According to SevenNet-l3i5 (machine-learned potential), Zn4Si3GeAs8 in C2 has a volume of 22.8 Å³/atom.

At the hybrid DFT (HSE06) level, Ga₂Sc₃InN₆ in P1 shows a volume of 13.6 Å³/atom.

At the DFT-PBEsol level, ReFe₂Al₃ in P2/m shows a volume of 12.5 Å³/atom.

According to SevenNet-l3i5 (machine-learned potential), Mg₂Pd₂In₃ in C2/m has a volume of 20.8 Å³/atom.

According to vdW-DF-C09, KLiCdO2 in C2/m has a volume of 15.3 Å³/atom.

At the PET-OMAD-S (machine-learned potential) level, Sr₅Nb₄O₁₅ in P-3m1 shows a volume of 13.1 Å³/atom. When Sr5Nb4O15 (P-3c1) is measured, the volume is 13.30 Å³/atom (293 K, diffraction).

According to PET-MAD-S 1.6 (machine-learned potential), ZrCu₂Zn in Fm-3m has a volume of 14.6 Å³/atom. In experiments on ZrCu2Zn (Fm-3m), the volume is 14.75 Å³/atom (diffraction).

At the DFT (r2SCAN) level, NiAl₆ in R-3 shows a volume of 14.7 Å³/atom.

According to DFT-PBEsol, CsClF₆ in R-3 has a volume of 17.7 Å³/atom.

At the PET-MAD-S 1.6 (machine-learned potential) level, CaPbCu₂As₂F₂ in Imma shows a volume of 17.5 Å³/atom.

According to PET-OMat-S (machine-learned potential), Ti₆Cd₂P in P-62m has a volume of 17.6 Å³/atom.

According to DFT-PBEsol, Nb₂MnPd in P4/mmm has a volume of 15.0 Å³/atom.